Experiment gives Hf2InC (P63/mmc) a band gap of 0 eV (211 MAX phase, a metal, no gap). When Hf2InC MAX phase in P63/mmc is calculated with TM, the calculated band gap is 0.00 eV.
When rhombohedral ordered Mg0.5Cd0.5Te in R3m, rhombohedral (-3% strain applied along the [0001] axis) is calculated with WC, the calculated band gap is 1.11 eV.
When orthorhombic PbAg2SiS2Se2 in Fmm2, orthorhombic is calculated with DFT-r2SCAN, the volume is 24.8 A^3/atom.
When CdHg2Zn3Se6 in P3m1 is calculated with Stillinger-Weber (force field) (remark: without LO-TO splitting), the maximum zone-center phonon frequency (no LO-TO splitting) is 323 cm⁻¹.
We ran DFT-PBEsol on HgAlSI in P3m1 (remark: doubtful: it relaxed to a cell whose proportions differ from the given one's by over 8%) and found that its hole effective mass m_h* harmonically averaged over directions is 0.521 m_e, its Voigt–Reuss–Hill shear modulus is 10.74 GPa, its Young's modulus (Voigt–Reuss–Hill average) is 27.20 GPa, its c11 is 66.87 GPa and its c12 is 19.86 GPa.
In the lab, As2Te3 (C2/m) shows a volume of 28.25 Å³/atom (diffraction). We ran PET-OMat-S+D3(BJ) (machine-learned potential) on As2Te3 in Pnma and found that its volume is 27.8 A^3/atom.
We ran DFT-HSE06 on tetragonal Cu2Mg2Ca in I4/mmm, tetragonal and found that its volume is 21.2 A^3/atom.
When cubic IrBaNaH6 in F-43m, cubic is calculated with DD-RSH-CAM, the calculated E_g^dir is 6.111 eV.
When orthorhombic InFe2B2 in Cmmm, orthorhombic (at the lattice parameters of Fe2AlB2) is calculated with MACE-MPA-0 (machine-learned potential) (remark: without LO-TO splitting), the maximum zone-center phonon frequency (no LO-TO splitting) is 1067 cm⁻¹.
When rhombohedral AuBa2N in R3m, rhombohedral is calculated with DFT-PBEsol, the lowest ω_opt(Γ) (< 0 if imaginary) is 54.66 cm⁻¹.
When tetragonal Cu8Ag in I4/mmm, tetragonal is calculated with DFT-HSE06, the E_f is 0.03 eV/atom.
We ran DFT-PBEsol on Sc2ZrN2 in Immm and found that its bulk modulus B is 163 GPa.